DFT results

We ran r²SCAN on Hf2CS [R-3m] and found that its density of states within about 0.2 eV of the Fermi energy is 0.289 states/eV per atom, its average Fermi velocity is 4.201 10⁵ m/s, its direction-averaged Drude plasma frequency is 3.398 eV, its ħω_p,ab is 4.005 eV, its bulk resistivity × MFP, directional mean is 23.51 10⁻¹⁶ Ω m² and its ρ$_{0λ}$ within the basal plane is 17.41 10⁻¹⁶ Ω m².

When LaPdGaAl2 [Imm2] is calculated with MS2 (remark: doubtful: it includes the strain energy of another functional's geometry), the ΔH$_{f}$ is -0.7 eV atom⁻¹.

When In$_{3}$P$_{2}$As [Imm2, orthorhombic] is calculated with r²SCAN, the unit-cell parameter a is 4.224 Å, the length of lattice vector b is 12.67 Å, the cell parameter along the c axis is 5.972 Å, the D$_{calc}$ is 5.002 g/cc and the average nearest-neighbor distance is 2.571 Å.

We ran MACE-MPA-0 (machine-learned potential) on La2Ni2AsP [P-6m2] and found that its elastic stiffness coefficient c$_{44}$ is 41.03 GPa, its Poisson's ratio (Hill) is 0.299, its polycrystalline longitudinal elastic wave velocity v$_{l}$ is 4.730 km s⁻¹, its transverse wave speed c$_{T}$ in a polycrystalline solid is 2.532 km s⁻¹ and its Debye temperature derived from elastic moduli is 310.1 K.

We ran HSE06 on Ni$_{2}$YGeAs [Fmm2, orthorhombic] and found that its average volume per atom is 16 A^3/atom.

We ran Stillinger-Weber (force field) on Zn$_{5}$S$_{2}$SeTe$_{2}$ [Cm, monoclinic] (+2% biaxial strain in the (001) plane) and found that its wavenumber of the lowest-lying optical phonon at the Brillouin zone centre (negative if imaginary) is 77.40 cm-1.

When SnHf$_{2}$GeO$_{8}$ [C222, orthorhombic] is calculated with PBEsol, the bulk modulus B is 179 GPa.

We ran HSE06 on the zinc selenide ZnSe (-1.5% uniaxial strain along [001]) and found that its calculated band gap is 2.4 eV. Experiment gives unstrained ZnSe (cubic, F-43m) a band gap of 2.8 eV.

When L10 AuCu [P4/mmm] (+1% uniaxial strain along [110]) is calculated with EAM (force field), the wavenumber of the lowest-lying optical phonon at the Brillouin zone centre (negative if imaginary) is 139.4 cm-1.

We ran PET-OMat-S (machine-learned potential) on D022 NbAl3 [I4/mmm] (-1% uniaxial strain along [100]) and found that its wavenumber of the lowest-lying optical phonon at the Brillouin zone centre (negative if imaginary) is 175.0 cm-1.

We ran DD-r2SCANH on Lu$_{4}$Te$_{3}$SeS$_{3}$ [C2, monoclinic] and found that its calculated band gap is 2.2 eV.

When AsVO4 [I41/amd] is calculated with r²SCAN, the CBM effective mass is 0.74 m0.

We ran r²SCAN on the Sr-Pd-Pt-Ag compound SrPd$_{2}$Pt$_{2}$Ag [Imm2, orthorhombic] and found that its wavenumber of the lowest-lying optical phonon at the Brillouin zone centre (negative if imaginary) is 55.36 cm-1.

We ran r²SCAN on the zinc tungsten nitride Zn$_{3}$WN$_{4}$ [I$\bar{4}$2m, tetragonal] and found that its CBM effective mass is 0.66 m0.

We ran r²SCAN on ordered Mg$_{0.75}$Cd$_{0.25}$Se [Cmmm, orthorhombic] and found that its calculated direct band gap is 1.409 eV.

We ran RPA@r2SCAN on MgSrSF$_{2}$ [P4mm, tetragonal] and found that its ΔH$_{f}$ is -3.2 eV atom⁻¹.

We ran r2SCAN+SOC on the Mo-Cu-Al compound MoCuAl$_{4}$ [P4/mmm, tetragonal] and found that its density of states within about 0.2 eV of the Fermi energy is 0.447 states/eV per atom.

When the calcium tin fluoride Ca$_{3}$SnF$_{2}$ [Cmcm, orthorhombic] (-0.8% biaxial strain in the (001) plane) is calculated with r²SCAN, the average volume per atom is 23 A^3/atom.

When TiGeN$_{2}$O [Cc, monoclinic] is calculated with PBEsol, the polycrystalline longitudinal elastic wave velocity v$_{l}$ is 6.133 km s⁻¹, the transverse wave speed c$_{T}$ in a polycrystalline solid is 3.276 km s⁻¹ and the Debye temperature derived from elastic moduli is 437.8 K.

When InHCl2 [R-3m] is calculated with r²SCAN, the average volume per atom is 33 A^3/atom.

When PbHg3ZnTe5 [R3m] is calculated with r²SCAN, the ΔH$_{f}$ is -0.3 eV atom⁻¹.

We ran PET-OMat-S (machine-learned potential) on the Zr-Ni compound Zr$_{5}$Ni$_{3}$ [P4/mmm, tetragonal] (remark: without LO-TO splitting) and found that its highest-frequency Γ mode without LO–TO splitting is 208 cm-1.

When Cd$_{3}$MgTe$_{3}$Se [Pm, monoclinic] is calculated with PET-MAD-S 1.6 (machine-learned potential), the bulk modulus B is 39 GPa.

We ran LDA on the yttrium platinum antimonide YPtSb [F$\bar{4}$3m, cubic] and found that its average volume per atom is 23 A^3/atom. In experiments on it, the volume is 23.05 Å³/atom (diffraction).

We ran PBEsol on MgZnHgO3 [P2/m] (-1% uniaxial strain along [001]) and found that its calculated direct band gap is 0.877 eV.

We ran LDA on the Ba-Mg-Cd compound BaMgCd [P$\bar{6}$m2, hexagonal] (on the lattice of BaMgAg) and found that its density of states within about 0.2 eV of the Fermi energy is 1.060 states/eV per atom and its average Fermi velocity is 3.545 10⁵ m/s.

When the La-Y-Cd-Zn compound LaYCdZn [P4mm, tetragonal] is calculated with r²SCAN, the D$_{calc}$ is 6.425 g/cc, the average nearest-neighbor distance is 3.149 Å, the unit-cell parameter a is 3.687 Å, the cell parameter along the c axis is 7.710 Å and the average distance from the Cd site to its 13 nearest neighbors is 3.453 Å.

We ran r²SCAN on ordered InAs$_{0.8}$Sb$_{0.2}$ [I$\bar{4}$m2, tetragonal] and found that its D$_{calc}$ is 5.547 g/cc, its average nearest-neighbor distance is 2.673 Å, its unit-cell parameter a is 4.391 Å, its cell parameter along the c axis is 30.92 Å and its average distance from the In site to its 4 nearest neighbors is 2.686 Å.

We ran PBEsol on Ca$_{6}$Si$_{2}$O [Fm$\bar{3}$m, cubic] and found that its Hill shear modulus is 40.91 GPa, its Young's modulus (Voigt–Reuss–Hill average) is 95.30 GPa, its elastic stiffness coefficient c$_{11}$ is 96.42 GPa, its elastic stiffness coefficient c$_{12}$ is 22.87 GPa, its elastic stiffness coefficient c$_{44}$ is 43.92 GPa and its Poisson's ratio (Hill) is 0.165.

When Sc$_{4}$PSe$_{3}$ [Pm$\bar{3}$m, cubic] (+1% biaxial strain in the (111) plane) is calculated with PET-OMAD-S (machine-learned potential), the E$_{strain}$ is 1.549 meV atom⁻¹ and the average in-plane stress (tensile positive) is 1.298 GPa.

We ran r²SCAN on Au$_{2}$BaGeSe$_{4}$ [I222, orthorhombic] (on the lattice of BaAu2SiSe4) and found that its average nearest-neighbor distance is 2.522 Å and its average distance from the Ge site to its 4 nearest neighbors is 2.382 Å.

When Pt2CuAl [P4mm] is calculated with HSE06, the density of states within about 0.2 eV of the Fermi energy is 0.262 states/eV per atom and the average Fermi velocity is 6.580 10⁵ m/s.